Computed values

orthorhombic ThVO₃ (space group Pnma) by r2SCAN+U (remark: without LO-TO splitting) → highest Γ-point phonon frequency 568 cm-1
La4NdRu4As2P2O6 (space group I4/mmm) by DFT-PBEsol → ρ 7.19 g/cm^3, energy relative to competing phases 47 meV per atom, Fermi-level density of states 0.29 per eV per atom
hexagonal YZnSn (space group P6₃/mmc), (101̄3) face by DFT-r2SCAN → surface energy 1.16 J m-2
orthorhombic LiZr₃TaN₆ (space group Fdd2) by DFT-r2SCAN → magnetic moment per atom 0.00 μB per atom
monoclinic Te₅S (space group C2), temperature: 900, bands: hse06, carriers: electrons, doping: 19 by AMSET without the carriers' screening of phonons (r2SCAN's bands fitted to HSE06's, with spin-orbit coupling) → electron mobility at 900 K (AMSET) 13 cm²/Vs, AMSET electron mobility along the second-best axis at 900 K 12 cm²/Vs, polar optical phonon (POP) fraction of intrinsic electron scattering at 900 K 76 %, Fröhlich scattering rate for electrons in the pristine material at 900 K 101.7 per ps, AMSET-calculated mobility at 900 K for an electron concentration of 10¹⁹ cm⁻³ 12 cm²/Vs, electrical conductivity at an electron concentration of 10¹⁹ cm⁻³ and 900 K (AMSET) 19 S/cm
In11S16 (space group R-3m) by DFT-r2SCAN → volume per atom 23.9 Å3/atom
In(OH)3 (space group R-3) by DFT-r2SCAN → formation energy per atom -1.38 eV per atom [expt.: In(OH)3 (Im-3): formation enthalpy = -895.4 kJ/mol (298 K)]
Ca2TaNbN4 (space group P2/m) by DFT-r2SCAN → formation energy per atom -1.40 eV per atom
orthorhombic Mg₂TiS₄ (space group Imma) by DFT-HSE06 → n-type Fermi surface complexity factor N_v*K* from HSE06 1.3, HSE06 electron effective mass along the lightest direction 0.39 mₑ, HSE06 electron effective mass along the heaviest direction 3.15 mₑ, minimum same-k energy spacing from the lowest conduction band to the next near the conduction band minimum in HSE06 0.47 eV, assured HSE06 conduction-band complexity factor 1.3, assured electron density-of-states effective mass (HSE06) 0.86 mₑ
orthorhombic Ca₂FeOsO₆ (space group Pca2₁) by r2SCAN+U → calculated Kane energy at the minimum direct band gap 0.05 eV, calculated energy of the absorption threshold above the fundamental gap 0.04 eV, 589 nm birefringence 0.704, optical constant n at 589 nm 2.60
hexagonal SrNiH₃ (space group P6₃/mmc), (202̄1) face, no spin by DFT-r2SCAN → surface energy 0.86 J m-2
D03 trimanganese silicide by DFT-r2SCAN → volume per atom 11.2 Å3/atom [expt.: volume = 11.71 Å³/atom (diffraction)]
Hg2In4Sn3 (space group I4/mmm) by DFT-r2SCAN → ρ 8.54 g/cm^3, energy relative to competing phases 107 meV per atom, cohesive energy of the solid 2.16 eV per atom, Fermi-level density of states 0.43 per eV per atom
rhombohedral Sb₂As₂Te₅S (space group R3m) by HSE06 with spin-orbit coupling → HSE06 spin-splitting energy ΔE at the CBM 196 meV, HSE06 linear spin-splitting constant α_CBM 4.10 eV Å, Rashba contribution to the spin texture at the conduction band edge (HSE06) 100 %, fraction of the CBM spin texture along a single axis (HSE06) 50 %, overall proportion of CBM spin polarization along one axis from HSE06 50 %, valence-band-edge valley splitting calculated with HSE06 0.000 meV
V5Si3 (space group I4/mcm) by DFT-r2SCAN → B_0 208 GPa
triclinic Fe₈OsAl₆Si₉ (space group P1̄), temperature: 300, grain: 50 by DFT-r2SCAN → four-phonon scattering rate of heat-carrying phonons normalized to their total rate at 300 K (Boltzmann equation, r2SCAN functional) 2.3 %, phonon MFP at 50% of cumulative κ_L at 300 K from the Boltzmann transport equation with r2SCAN 74.5 nm
rhombohedral GaV₁₂O₆ (space group R3̄) by DFT-PBEsol → formation energy per atom -1.26 eV per atom
orthorhombic ScAl₃N₄ (space group Pmn2₁) by DFT-PBEsol → B_0 183 GPa
tetragonal MgSnSb₂ (space group I4̄2d), (100) face by DFT-r2SCAN → surface energy 0.52 J m-2
trigonal Ag₂Be₆GaAlO₁₀ (space group P3̄m1) by DFT-HSE06 → calculated smallest direct band-gap energy E_g,dir 4.04 eV
triclinic LaGdCuTiO₆ (space group P1) by r2SCAN+U → rigidity modulus 72 GPa, Young's modulus 184 GPa
trigonal calcium metatantalate (CaTa₂O₆) (space group P3̄1m), gap: HSE06, wavelength: 589, thickness: 500 by r2SCAN with independent particles and HSE06's gap → polarization-dependent absorption edge shift 0.06 eV, optical absorption coefficient α at 589 nm 0.00 per μm, theoretical maximum solar cell efficiency for a film 500 nm thick 0.0 %, ε_∞ (IPA) 3.92, Abbe's number 36.9
rhombohedral Mg₃Sc₄O₈ (space group R3̄m) by DFT-r2SCAN → formation energy per atom -3.17 eV per atom
orthorhombic MgSn₂O₅ (space group Cmcm) by DFT-r2SCAN → κ_ph,a (300 K, r2SCAN BTE) 11.54 W/m-K, phonon thermal conductivity along b at 300 K from r²SCAN Boltzmann transport calculations 9.99 W/m-K, lattice thermal conductivity along the c axis at 300 K (BTE, r2SCAN) 11.99 W/m-K, phonon MFP at 50% of cumulative κ_L at 300 K from the Boltzmann transport equation with r2SCAN 99.6 nm, lattice contribution to the thermal conductivity at 300 K (directional average, single isotope per element, r2SCAN + BTE) 11.29 W/m-K, four-phonon scattering rate of heat-carrying phonons normalized to their total rate at 300 K (Boltzmann equation, r2SCAN functional) 9.1 %